First-principles data

Task: estimate the r2SCAN result for In7AlAs8 (Pmm2).
Answer: lattice parameter a 4.281 angstrom, b 8.566 angstrom, c 12.09 angstrom, crystallographic density D$_x$ 5.356 g/cm^3, mean distance to the closest neighbouring atom 2.595 angstrom and shortest As–neighbor distance in the first coordination shell 2.481 angstrom

Q: What does PET-OMat-S (machine-learned potential) give for Mo3TlTe3 (P63/m) (+1.5% uniaxial strain along [11-20])?
A: The volume is 27.2 Å³ per atom.
As measured, unstrained Mo3TlTe3 (P63/m) has a volume of 25.20 Å³/atom (diffraction).

Task: estimate the PBEsol result for RbSnI3 (Pm-3m).
Answer: formation energy -1.04 eV per atom

Task: estimate the GW (G0W0 from PBE) result for trigonal ordered CuAl$_{0.5}$Ga$_{0.5}$O$_2$ (#164).
Answer: computed lowest direct bandgap 2.997 eV

Task: estimate the WC result for rhombohedral MnFeCo$_3$Ni$_3$ (#166).
Answer: formation energy -0.02 eV per atom

Task: estimate the PBE+U result for monoclinic Ca$_2$LaVO$_6$ (#14).
Answer: lattice parameter a 5.572 angstrom, b 5.936 angstrom, c 9.857 angstrom and β angle of the conventional unit cell 124.3 deg

Q: What does PBE give for tetragonal ScGaAlN$_3$ (#107) (remark: doubtful)?
A: The CBM effective mass is 0.27 m_e.

Q: What does GW (G0W0 from PBE) give for rhombohedral BTO (#160) (uniaxial [0001] strain of -1.5%)?
A: The computed band-gap energy is 3.65 eV.
As measured, BaTiO3 (P4mm) has a band gap of 3.3 eV (n-type).

Task: estimate the SevenNet-0 (machine-learned potential) result for In3As2Sb (I-4m2).
Answer: volume 31.8 Å³ per atom

Q: What does r2SCAN give for cubic calcium hexaboride (#221) (lattice fixed to that of LaB$_6$)?
A: The VRH shear modulus G is 90.46 GPa, the Young's modulus (Voigt–Reuss–Hill average) is 225.6 GPa, the elastic stiffness coefficient c$_{11}$ is 438.4 GPa, the elastic stiffness coefficient c$_{12}$ is 3.61 GPa, the elastic stiffness coefficient c$_{44}$ is 45.55 GPa and the Poisson's ratio (Voigt–Reuss–Hill average) is 0.247.
Experimentally, unstrained CaB6 (Pm-3m) has a Young's modulus of 451.11 GPa (293 K).

Task: estimate the r2SCAN+rVV10 result for CdCl2-type magnesium chloride.
Answer: computed band-gap energy 6.36 eV
In experiments on it, the band gap is 9.2 eV.

Q: What does PBE0 give for cuprite copper(I) oxide (uniaxial [111] strain of +1%)?
A: The computed band-gap energy is 2.62 eV.
Measurements on unstrained Cu2O (Pn-3m) find a band gap of 2.0 eV (bulk).

Q: What does PBE give for orthorhombic Ti$_3$Mo$_5$N$_8$ (#25) (uniaxial [001] strain of +3%)?
A: The volume is 10.1 Å³ per atom.

Q: What does rev-vdW-DF2 give for 2H-molybdenum ditelluride (+2% isotropic strain within the (0001) plane) (remark: without LO-TO splitting)?
A: The top zone-centre optical mode is 281 cm^-1.
In the lab, unstrained MoTe2 (P63/mmc) shows a highest zone-centre phonon of 290 cm⁻¹ (micro-Raman).

Q: What does BLYP give for PbOsAs2 (R3m) (at 4 GPa)?
A: The volume is 27.1 Å³ per atom.

Q: What does LDA give for orthorhombic Ti$_2$TaHfSi$_4$ (#47) (remark: doubtful: it includes the strain energy of another functional's geometry)?
A: The formation energy is -0.50 eV per atom.

Q: What does r2SCAN give for monoclinic NbPtTe$_4$ (#10) (at 1.5 gigapascals)?
A: The D(E) averaged from about 0.2 eV below to about 0.2 eV above E$_F$ is 0.612 states/eV per atom.

Q: What does r2SCAN give for trigonal ordered Zr$_{0.5}$Ti$_{0.5}$SSe (#164)?
A: The computed band-gap energy is 0.00 eV.

Task: estimate the PBE result for rhombohedral magnesium silicon nitride (#160).
Answer: lowest zone-center optical phonon frequency (negative if imaginary) 203.7 cm^-1 and direction-averaged optical dielectric constant 4.814

Task: estimate the PET-OMat-S (machine-learned potential) result for Ni6AlBi (Pmm2).
Answer: lowest zone-center optical phonon frequency (negative if imaginary) 98.73 cm^-1

Q: What does PET-OMat-S (machine-learned potential) give for hexagonal CoCu$_3$ (#194)?
A: The bulk elastic modulus is 153 GPa.

Q: What does PET-OMAD-S (machine-learned potential) give for tetragonal Y$_2$InN$_3$ (#139)?
A: The bulk elastic modulus is 158 GPa.

Q: What does MACE-MPA-0 (machine-learned potential) give for monoclinic Ti$_2$NiAl$_5$ (#3)?
A: The formation energy is -0.25 eV per atom.

Q: What does PBEsol give for orthorhombic MnFe$_2$Co (#65) (biaxially strained by +4.5% in the (100) plane, cell otherwise fixed)?
A: The mean distance to the closest neighbouring atom is 2.483 angstrom, the shortest Fe–neighbor distance in the first coordination shell is 2.483 angstrom and the maximum first-shell Fe–neighbour separation r$_{max}$ is 2.492 angstrom.

Q: What does PBE give for orthorhombic yttrium tantalate (#65)?
A: The volume is 13.5 Å³ per atom.
As measured, YTaO4 (P2/c) has a volume of 12.21 Å³/atom (diffraction).

Q: What does AM05 give for ScTaO4 (I-4m2)?
A: The orientationally averaged effective hole mass (harmonic average) is 1.768 m_e.

Q: What does PBE give for AlInN2 (P-4m2)?
A: The computed lowest direct bandgap is 1.056 eV.
When Al0.5In0.5N (alloy, wurtzite, P63mc) is measured, the optical gap is 2.56 eV (film, sputtered on sapphire, degenerate n-type 10^20-10^21 cm-3, Burstein-Moss shifted).

Task: estimate the LDA result for Zr$_2$SC MAX phase.
Answer: D(E) averaged from about 0.2 eV below to about 0.2 eV above E$_F$ 0.193 states/eV per atom

Q: What does PBEsol give for trigonal RuWC$_2$ (#156)?
A: The volume is 12.1 Å³ per atom.

Task: estimate the PBEsol result for tetragonal InNi$_3$ (#139).
Answer: formation energy -0.08 eV per atom
Experiment gives InNi3 (P63/mmc) a formation enthalpy of -47.1 kJ/mol, or -0.122 eV per atom (at 298 K).

Q: What does PBEsol give for orthorhombic HfTi$_2$SiO$_8$ (#47) (at 2.5 gigapascals)?
A: The orientationally averaged effective hole mass (harmonic average) is 2.254 m_e.

Q: What does r2SCAN give for rhombohedral MnZrO$_3$ (#148)?
A: The volume is 12.2 Å³ per atom.